With PBE, we obtain for the orthorhombic PtNiGeSi(010) surface in Pmc21 (film 6.0 angstroms in thickness) a theoretical energy band gap of 0.00 eV.
Calculations on a freestanding sheet of trigonal ordered In0.5Ga0.5Se in P3m1 (thickness of 2 layers) with HSE06@PBE yield a theoretical energy band gap of 1.67 eV.
With PBE+D3, we obtain for a sheet of Sb2Se2Te in R-3m (2 layers) a theoretical energy band gap of 0.44 eV.
With PBEsol, we obtain for trigonal MgGeN2 in P3m1 (remark: doubtful: the gap is so narrow that the bands may be crossed or inverted) a theoretical energy band gap of 0.14 eV. In experiments on MgGeN2 (Pna21), the band gap is 4.28 eV (film, optical transmittance).